ilmenite NiTiO3 (R-3): calculated and measured properties

Highest zone-center phonon (calculated without LO-TO splitting). Experiment gives 705 cm⁻¹ (powder, Raman spectroscopy). Calculations give 726 cm⁻¹ with PBE0, 695 cm⁻¹ with r²SCAN, 655 cm⁻¹ with optB88-vdW, 724 cm⁻¹ with HSE06, 655 cm⁻¹ with PBEsol, 653 cm⁻¹ with PBEsol, harmonic, on the crystal relaxed again in that, 647 cm⁻¹ with PBE, 650 cm⁻¹ with rVV10, 686 cm⁻¹ with PBE+U, 638 cm⁻¹ with RPBE, 659 cm⁻¹ with LDA, 721 cm⁻¹ with r²SCANh, 699 cm⁻¹ with LAK and 656 cm⁻¹ with optB86b-vdW.

Static dielectric constant. Experiment gives 18 (ceramic), 17.1 (powder, impedance spectroscopy at 1 kHz), 17.8 (ceramic, microwave frequency (GHz)) and 14.83 (powder, 0 K, capacitance at 1 kHz). Calculations give 29.3 with LDA, 18.8 with HSE06, 20.4 with B3LYP, 20.9 with PBE+U, 24.1 with revPBE, 18.7 with PBE0, 18.6 with r²SCAN+rVV10, with HSE06's ε∞, 18.1 with r²SCAN+U, with HSE06's ε∞, 24.1 with BLYP, 18.7 with r²SCAN+D3, with HSE06's ε∞, 23.3 with PBE, 20.1 with PBEsol+U, 19 with r²SCAN, with HSE06's ε∞ and 26.4 with PBEsol.

Net moment. Experiment gives 0.446 μB (saturation moment per atom, in a saturating field, 1.5 K, pulsed-field magnetisation). Calculations give 0.4 μB/atom with PBEsol, 0 μB/atom with r²SCAN+rVV10, 0 μB/atom with r²SCAN, 0 μB/atom with vdW-DF-cx, 0.4 μB/atom with LDA, 0 μB/atom with HSE06, 0.4 μB/atom with rSCAN, 0 μB/atom with r²SCAN+U, 0 μB/atom with PBE+U, 0.4 μB/atom with PBEsol+U, 0.4 μB/atom with N12-SX, 0.4 μB/atom with mBJ, 0 μB/atom with TM and 0.4 μB/atom with PBE.

Lattice constant c. In the lab it is 13.85 Å (E2_2) and 13.811 Å (ilmenite type). Calculations give 13.82 Å with PBE, 13.76 Å with optB88-vdW, 13.65 Å with vdW-DF3-opt2, 13.78 Å with PBE0, 14.04 Å with BLYP, 13.73 Å with r²SCANh, 13.62 Å with HSEsol, 13.73 Å with r²SCAN0, 13.67 Å with r²SCAN+rVV10, 13.34 Å with LDA, 13.79 Å with HSE06, 13.8 Å with r²SCAN+U, 13.56 Å with PBEsol and 13.73 Å with r²SCAN.

Volume. Measurements give 10.11 Å³/atom (diffraction) and 10.08 Å³/atom (diffraction). Calculations give 10.12 Å³/atom with optB88-vdW, 10 Å³/atom with r²SCAN, 9.92 Å³/atom with r²SCAN0, 10.06 Å³/atom with HSE06, 9.802 Å³/atom with PBEsol, 10.44 Å³/atom with MACE-MPA-0 (machine-learned potential), 9.42 Å³/atom with LDA, 10.39 Å³/atom with SevenNet-0 (machine-learned potential), 10.03 Å³/atom with revTPSS, 10.33 Å³/atom with LAK, 10.23 Å³/atom with PBE, 10.03 Å³/atom with PBE0, 9.97 Å³/atom with vdW-DF3-opt2 and 10.37 Å³/atom with PET-OMat-S (machine-learned potential).